Simulation summary

Crystal	Space group	System	lab value	Theory	Remark	Result
monoclinic CaBiS2Cl	#12	-	-	SevenNet-l3i5 (machine-learned potential)	-	K_0 24 GPa
rhombohedral In4GaP3As2	#160	+3% strain applied along the [11-20] axis	-	DFT-PBEsol	-	strain-induced change in total energy 5.566 meV/atom; uniaxial stress σ (positive in tension) 2.323 GPa
tetragonal HfZrO4	#119	(001) biaxial strain, ε = +0.75%	-	DD-r²SCANH	-	computed VBM–CBM gap 6.6 eV
TaPdNi2Ge2	P4mm	-	-	SevenNet-0 (machine-learned potential)	-	elastic constant C44 2.72 GPa; VRH Poisson's ratio 0.462; aggregate compressional wave velocity V_P 4.367 km s⁻¹; transverse acoustic velocity v_T in polycrystalline form 1.158 km s⁻¹; Debye characteristic temperature from elastic data 162.3 K
tetragonal V3Au2	#139	-	-	PET-OMat-S (machine-learned potential)	-	elastic constant C44 41.36 GPa; VRH Poisson's ratio 0.380; aggregate compressional wave velocity V_P 4.260 km s⁻¹; transverse acoustic velocity v_T in polycrystalline form 1.878 km s⁻¹; Debye characteristic temperature from elastic data 254.8 K
tetragonal ScPtPd2	#123	under 15 GPa	-	DFT-HSE06	-	N(E) within ~0.2 eV of E_F 0.432 states/eV per atom; average Fermi velocity 5.517 10⁵ m/s
tetragonal Ti2MoB2	#127	-	-	DFT-PBEsol	-	softest optical mode frequency at q = 0 (negative if unstable) 187.8 cm-1; 300 K lattice-scattering resistivity in the basal plane 20.05 μΩ·cm; phonon-limited electrical resistivity ρ_c at 300 K 7.425 μΩ·cm; λ_e-ph 0.350; electron mean free path λ (300 K) 8.256 nm
rhombohedral V4C3	#166	-	-	DFT-PBEsol	-	volume per atom 10 Å³/atom
trigonal LaCoPoO6	#149	-	-	revTPSS	-	computed minimum vertical band gap 1.538 eV
hexagonal ScV2B6	#191	-	-	DFT-PBEsol	-	volume per atom 8 Å³/atom
BaLa2Cd	P4mm	-	-	DFT-PBEsol	-	volume per atom 35 Å³/atom
RbKPtC2	P3m1	-	-	DFT-r2SCAN	-	computed VBM–CBM gap 1.2 eV
trigonal Pb3HgS2Te2	#156	-	-	B1WC	-	computed minimum vertical band gap 1.520 eV
InN	-	-1.6% strain applied along the [11-20] axis	InN (F-43m): highest zone-centre phonon 457 cm⁻¹ (film, Raman scattering)	PET-MAD-S 1.6 (machine-learned potential)	without LO-TO splitting	top zone-centre optical mode 575 cm-1
rhombohedral Ga2O3	#160	(0001) biaxial strain, ε = -0.5%	unstrained Ga2O3 (C2/m): volume 10.44 Å³/atom (273 K, diffraction)	MACE-MPA-0 (machine-learned potential)	-	volume per atom 11 Å³/atom
Lu2ScInGaN5	Imm2	-	-	DFT-HSE06	-	highest zone-center phonon frequency of the computed cell 654.7 cm-1